Simulation summary

DFT (PBE) run on ScInN2 in P4/mmm finished: elastic stiffness constant C33 = 275.4 GPa, elastic stiffness constant C44 = 125.6 GPa
DFT (PBEsol) run on K2TaNbO6 in Pm, -4.5% biaxial strain in the (001) plane, other dimensions held finished: ⟨dNN⟩ = 2.049 Å, distance from potassium to the closest atom in its first coordination shell = 2.673 Å, maximum first-shell K–neighbour separation r_max = 2.873 Å
vdW-DF2 run on In2Ga2SeTe3 in Pmm2 finished: average DOS within approximately ±0.2 eV of the Fermi level = 0.404 states/eV per atom
DFT (PBE) run on CdZn4O5 in R3m (remark: doubtful: the gap is so narrow that the bands may be inverted) finished: hole effective mass (harmonic mean over directions) = 0.298 m_e
DFT (PBEsol) run on Ga2TeSe, ultrathin sheet, +2% biaxial strain in its plane finished: E_strain = 5.994 meV atom⁻¹, avg. in-plane σ2D (tension > 0) = 1.493 N/m
rVV10 run on GeBi2Sb2S7 in P3m1 finished: lowest zone-center optical phonon frequency (negative if imaginary) = -45.70 cm-1
DFT (PBEsol) run on cubic CsGeBr3 in Pm-3m finished: V/N = 32.7 A^3/atom
DFT (PBEsol) run on LaIn3 in Pm-3m finished: V/N = 26.0 A^3/atom
PET-MAD-S 1.6 (machine-learned potential) run on AgInTe2 in R-3m finished: formation enthalpy = -0.28 eV per atom [measured: AgInTe2 (I-42d): formation enthalpy -115 kJ/mol (at 298 K, by electromotive force measurements)]
HSEsol run on grattarolaite (Fe3PO7) in R3m, -2.25% biaxial strain in the (0001) plane (remark: not the ground state) finished: maximum local spin moment = 3.944 μB [measured: unstrained Fe3PO7 (rhombohedral, R3m): ordered moment 4.14 μB (for Fe, neutron powder diffraction)]
DFT (PBEsol) run on Hf5ZrC2N4 in P-3m1 finished: V/N = 11.7 A^3/atom
DFT (PBEsol) run on Ge3Sn3N8 in P-6 finished: ρ = 5.733 g/cm^3, ⟨dNN⟩ = 1.897 Å, cell parameter a = 8.412 Å, lattice parameter c = 3.243 Å, average nearest-neighbor distance at the 4-coordinate Sn site = 2.028 Å
r2SCAN meta-GGA run on rutile GeO2 finished: Voigt–Reuss–Hill shear modulus = 150.5 GPa, Hill-averaged Young's modulus = 380.9 GPa, elastic stiffness constant C11 = 345.5 GPa, elastic stiffness constant C12 = 209.5 GPa, elastic stiffness constant C13 = 193.1 GPa [measured: shear modulus 150 GPa (tetragonal, isotropic average), Young's modulus 378 GPa (tetragonal), C11 337.2 GPa (rutile structure, 298 K), C12 188.2 GPa (single crystal, ultrasonics), C13 187.4 GPa (single crystal, ultrasonics)]
DFT (PBEsol) run on Sc2AlN3 in P-3m1 finished: formation enthalpy = -1.80 eV per atom
GW (G0W0@PBE) run on Pb2SeTe in R-3m finished: calculated E_gap = 0.86 eV [measured: PbSe0.5Te0.5 (alloy, Fm-3m): band gap 0.3 eV (300 K, optical gap)]
EAM (force field) run on NiAl3 in I4/mmm finished: V/N = 15.4 A^3/atom
bond-order (force field) run on CdZnTe2 in P3m1, -0.8% uniaxial strain along [1-100] finished: E_strain = 0.125 meV atom⁻¹, stress along the uniaxial loading direction (positive for tension) = -0.260 GPa
DFT (PBE) run on K2TaF4Cl2 in P4/mmm finished: ρ = 3.042 g/cm^3, ⟨dNN⟩ = 2.424 Å, cell parameter a = 4.385 Å, lattice parameter c = 11.53 Å, average nearest-neighbor distance at the 6-coordinate Ta site = 2.099 Å
MACE-MPA-0 (machine-learned potential) run on KRbCu2O3 in R-3m finished: lowest zone-center optical phonon frequency (negative if imaginary) = -126.6 cm-1
GFN1-xTB (tight binding) run on CuPt-ordered InGaP2 in R3m, -2% biaxial strain in the (0001) plane (remark: without LO-TO splitting) finished: ω_max(Γ) = 354 cm-1 [measured: unstrained InGaP2 (alloy, F-43m): highest zone-centre phonon 372 cm⁻¹ (infrared transmission)]
DFT-LDA run on BaCaSn2O6 in P4/mmm finished: me* = 0.22 m_e
r2SCAN meta-GGA run on Li12TeMoN8 in P-4m2 finished: calculated E_gap = 3.08 eV
PW91 run on WMoS2Se2, ultrathin sheet (remark: doubtful: it includes the strain energy of another functional's geometry) finished: formation enthalpy = -0.75 eV per atom
HSE06 hybrid DFT run on Cs2Sn2Cl3Br3 in P-4m2 finished: calculated E_gap = 1.49 eV [measured: CsSnCl1.5Br1.5 (alloy, Pm-3m): band gap 2.26 eV (diffuse reflectance)]
DFT (PBEsol) run on HfTiSi4 in Amm2, +2% uniaxial strain along [100] finished: cell parameter a = 3.669 Å, lattice constant b = 3.561 Å, lattice parameter c = 13.82 Å, ρ = 6.228 g/cm^3, ⟨dNN⟩ = 2.538 Å, distance from hafnium to the closest atom in its first coordination shell = 2.667 Å
DFT (PBEsol) run on Cd4TeSSe2 in P3m1 finished: calculated E_gap = 0.00 eV
DFT (PBEsol) run on CuGaO2 in P3m1 finished: V/N = 11.9 A^3/atom [measured: CuGaO2 (R-3m): volume 11.32 Å³/atom (diffraction)]
DFT (PBEsol) run on SrNiO2 in Cmcm, spins alternating (001) planes finished: V/N = 13.7 A^3/atom [measured: SrNiO2 (Cmcm): volume 14.34 Å³/atom (diffraction)]
PW91 run on Ni2MnIn in Fm-3m, -2.4% biaxial strain in the (001) plane finished: magnetic moment = 1.09 Bohr magnetons per atom [measured: unstrained Ni2MnIn (L21, Fm-3m): saturation moment per atom 1.11 μB (spontaneous magnetisation at 4.2 or 5 K)]
DFT (PBE) run on TiGe2 in P6/mmm finished: average band velocity magnitude at EF = 5.352 10⁵ m/s, ΔE relative to Immm = 187.6 meV atom⁻¹
DFT-LDA run on NaLaI4 in Pmc21 finished: V/N = 36.7 A^3/atom
DFT (PBE) run on cubic CsPbBr3 in Pm-3m, +1.6% uniaxial strain along [111], other dimensions held finished: hole effective mass (harmonic mean over directions) = 0.190 m_e, E_strain = 0.799 meV atom⁻¹, stress along the uniaxial loading direction (positive for tension) = 0.374 GPa [measured: unstrained CsPbBr3 (Pnma): hole mass 0.24 m_e (single crystal, angle-resolved photoelectron spectroscopy)]